Simulation summary

rhombohedral ordered In0.6Ga0.2Al0.2Sb (No. 160), Pb_In (site 2 of 3), substituted fraction x = 1/12
functional: r²SCAN
a: 4.540 Å
lattice parameter c: 55.66 Å
average of the 4 shortest interatomic distances from the doping site: 2.936 Å
relative change in volume per atom: 1.032 %

alpha-Ti3C2Si, As_Si, substituted fraction x = 1/8
functional: GGA-PBEsol
a: 3.046 Å
lattice parameter c: 17.56 Å
average of the 6 shortest interatomic distances from the doping site: 2.681 Å
relative change in volume per atom: 0.136 %

epsilon-FeSi-type NiSi, Ge_Si, dopant: Ge, 6.25%
functional: GGA-PBEsol
a: 4.482 Å
average of the 7 shortest interatomic distances from the doping site: 2.456 Å
relative change in volume per atom: 0.835 %

orthorhombic FeCoAs2 (No. 31)
functional: GGA-PBEsol
a: 3.408 Å
b-axis lattice constant: 5.207 Å
lattice parameter c: 5.814 Å
density ρ: 8.516 g/cm³
average distance from each atom to its closest neighbor: 2.293 Å
shortest nearest-neighbor distance: 2.289 Å

trigonal In2GaAs3 (No. 156)
functional: GGA-PBEsol
a: 4.208 Å
lattice parameter c: 10.33 Å

rhombohedral ScSbSeTe2 (No. 160), P_Se, dopant: P, 14.3%
functional: PBE+D3(BJ)
a: 4.057 Å
lattice parameter c: 29.07 Å
average of the 3 shortest interatomic distances from the doping site: 2.553 Å
relative change in volume per atom: -1.803 %

tetragonal V2Al5 (No. 127)
functional: GGA-PBEsol
a: 8.952 Å
lattice parameter c: 2.693 Å
density ρ: 3.644 g/cm³
average distance from each atom to its closest neighbor: 2.662 Å
shortest nearest-neighbor distance: 2.641 Å

ZrSe2, 2D sheet
functional: GGA-PBE
a: 3.802 Å
average distance from each atom to its closest neighbor: 2.706 Å
thickness between the outermost atoms: 3.164 Å
average distance between Se and its 3 nearest neighbours: 2.706 Å

Fe6CoPt (P4/mmm), Al substituting for Co, 1 in 4
functional: GGA-PBEsol
a: 4.046 Å
lattice parameter c: 5.783 Å
average of the 8 shortest interatomic distances from the doping site: 2.490 Å
relative change in volume per atom: 0.453 %

ordered GeS0.5Se1.5, 2D sheet
functional: GGA-PBEsol
a: 3.514 Å
b-axis lattice constant: 6.116 Å
average distance from each atom to its closest neighbor: 2.485 Å
thickness between the outermost atoms: 3.052 Å
average distance between Ge and its 6 nearest neighbours: 2.516 Å

W3Mo5N8 (P-6m2)
functional: r²SCAN
a: 2.848 Å
lattice parameter c: 22.98 Å

tetragonal RuAl (No. 123), biaxially strained by -2.4% in the (001) plane
functional: GGA-PBEsol
a: 2.905 Å
lattice parameter c: 3.047 Å

tetragonal ordered Sr0.5Ca0.5 (No. 123)
functional: GGA-PBE
a: 4.073 Å
lattice parameter c: 5.874 Å
density ρ: 2.176 g/cm³
average distance from each atom to its closest neighbor: 4.073 Å
shortest nearest-neighbor distance: 4.073 Å

monoclinic ordered Sn0.25Si0.75O2 (No. 10)
functional: GGA-PBE
a: 4.352 Å
b-axis lattice constant: 2.830 Å
lattice parameter c: 8.853 Å

NiMg (Pm-3m), Au substituting for Ni, 1 in 16
functional: GGA-PBEsol
a: 3.027 Å
average of the 8 shortest interatomic distances from the doping site: 2.686 Å
relative change in volume per atom: 1.846 %

Sn3S2Se4, 2D sheet
functional: GGA-PBE
a: 3.819 Å
b-axis lattice constant: 19.80 Å
thickness between the outermost atoms: 3.241 Å

SrSnO2, 2D sheet
functional: GGA-PBE
a: 4.305 Å
average distance from each atom to its closest neighbor: 2.347 Å
thickness between the outermost atoms: 1.891 Å
average distance between Sr and its 4 nearest neighbours: 2.343 Å

TiRuTe (F-43m), Se substituting for Te, 1 in 8
functional: r²SCAN
a: 6.079 Å
average of the 4 shortest interatomic distances from the doping site: 2.595 Å
relative change in volume per atom: -1.284 %

orthorhombic MgGeN2
functional: GGA-PBEsol
a: 5.502 Å
b-axis lattice constant: 6.625 Å
lattice parameter c: 5.177 Å
density ρ: 4.399 g/cm³
average distance from each atom to its closest neighbor: 1.914 Å
shortest nearest-neighbor distance: 1.854 Å
experiment: a = 5.502, b = 6.625, c = 5.184 Å (293 K, powder XRD, on the paper's own axes), density = 4.41 g/cm³ (X-ray density, X-ray powder diffraction)

cubic YPtSb (No. 216), vanadium substituting for yttrium, dopant: V, 25%
functional: GGA-PBE
a: 6.533 Å
average of the 4 shortest interatomic distances from the doping site: 2.674 Å
relative change in volume per atom: -3.673 %

rhombohedral Mn3Fe4 (No. 166), Co_Fe (next to 1 Fe and 7 Mn), dopant: Co, 25%
functional: GGA-PBEsol
a: 3.933 Å
lattice parameter c: 16.82 Å
average of the 8 shortest interatomic distances from the doping site: 2.412 Å
relative change in volume per atom: 0.513 %

rhombohedral ordered Mg0.5Zn0.5O (No. 166)
functional: r²SCAN
a: 2.997 Å
lattice parameter c: 29.33 Å

tetragonal ordered Mo0.5W0.5O3 (No. 99)
functional: GGA-PBE
a: 5.314 Å
lattice parameter c: 4.106 Å

Ge2InSbSe5 (P3m1)
functional: rev-vdW-DF2
a: 3.989 Å
lattice parameter c: 16.28 Å